{"formula": "Ag2GeS3", "sg": "Cmc21", "xc": "HSE06", "theoretical energy gap [eV]": 1.64, "experimental value": "band gap 2.04 eV (powder, UV-vis diffuse reflectance)"}